Computed values

compound  space group  system  theory  remark  volume per atom [Å³ per atom]  experiment
Fe2Co2Pd3Ni  No. 10  (001) plane strained biaxially by -0.8%  EAM (force field)  -  12.7  -
NiAs-type nickel(II) telluride  -  (0001) plane strained biaxially by -0.5%  PBEsol  -  17.6  unstrained NiTe (P63/mmc): volume 18.45 Å³/atom (diffraction)
TaSiC2  No. 156  +2.25% axial strain in the [0001] direction  PET-OMAD-S (machine-learned potential)  -  12.3  -
ordered In0.5Ga0.5N  No. 8  -  PBE+D3(BJ)  -  13.8  -
Pd5Al3  Pbam  -  MEAM (force field)  -  13.5  -
Fe2GeO5  Cmc21  -  PBE+U  -  11.2  -
zinc metasilicate (ZnSiO3)  No. 8  -  PBE  -  10.9  ZnSiO3 (C2/c): volume 11.05 Å³/atom (diffraction)
ordered Ge0.7Si0.3  No. 44  -  PBEsol  -  22.0  -
CeN2  No. 225  P = 6 GPa  PBEsol  -  13.1  -
FePtNi6  No. 63  -  EAM (force field)  -  11.1  -
bcc chromium  -  -  PBEsol  -  11.2  volume 11.99 Å³/atom (diffraction)
MnFeCo2  No. 35  -  PBE  -  11.3  -
ordered Ta0.5Nb0.5P2  No. 8  -0.75% axial strain in the [100] direction  PBE  -  16.0  -
rock-salt CrN  Fm-3m  -  PBE  not the ground state  8.9  volume 8.92 Å³/atom (diffraction)
Ba2HfO4  No. 139  -3% axial strain in the [001] direction  PBEsol  -  16.2  -
RuGe  No. 221  -1.2% axial strain in the [001] direction  PBEsol  -  13.4  -
fluoroperovskite cesium calcium fluoride  -  -  PBEsol  -  18.1  -
Ca2TiCoO6  No. 123  -  PBEsol  -  10.6  -
FeCu3Co4Mn4Ni4  I4mm  at 2.5 GPa  PET-OMat-S (machine-learned potential)  -  11.4  -
NbOCl3  P42/mnm  at 3 GPa  r2SCAN+D3(BJ)  -  20.2  NbOCl3 (P42/mnm) at ambient pressure: volume 23.40 Å³/atom (diffraction)
hexagonal Ni2In  -  -  LDA  -  13.1  volume 12.97 Å³/atom (diffraction)
Hf3ZrO8  Amm2  -2.4% uniaxial strain along [010]  PET-OMAD-S (machine-learned potential)  -  10.8  -
ordered Cs2Hf0.5Zr0.5I6  No. 166  (10-10) plane strained biaxially by -1%  PET-OMat-S (machine-learned potential)  -  47.6  -
cobalt diantimonide (CoSb2)  No. 58  -  PBE  -  21.0  -